r2SCAN gives CsYCdSe3 (Cmcm) a volume per atom of 32 Å³/atom. Measurements on CsYCdSe3 (Cmcm) find a volume of 30.91 Å³/atom (153 K, diffraction).

LDA gives ordered Ta₂Se₀.₂₅S₀.₇₅ (I4mm) a volume per atom of 17 Å³/atom.

PBEsol gives GaPd₈Mn₂ (C2/m) (remark: not the ground state) a volume per atom of 14 Å³/atom.

r2SCAN predicts that Ge4SeTe3 (Cm) (-2.4% biaxial strain in the (001) plane) has a volume per atom of 26 Å³/atom.

SG4 predicts that CdPb₃Se₄ (I4/mmm) (under 2 GPa) has a volume per atom of 26 Å³/atom.

PBEsol predicts that Cu₃Pt (Pmm2) (-2% [010] uniaxial strain) has a volume per atom of 12 Å³/atom.

HSE06 gives AlIn₅P₃Sb₃ (Amm2) (+1.6% [010] uniaxial strain) a volume per atom of 24 Å³/atom.

PBEsol gives ordered Cu₂CdGeSe₀.₅S₀.₅Te₃ (Cm) a volume per atom of 26 Å³/atom.